Calculated properties

[DFT (PBEsol)] LiAlO2 (lithium aluminum oxide) in P6_3/mmc, no. 194, at 8 GPa: volume per atom = 9.3 Å³ per atom; vs experiment: LiAlO2 (P41212) at ambient pressure: volume 10.43 Å³/atom (345 K, diffraction)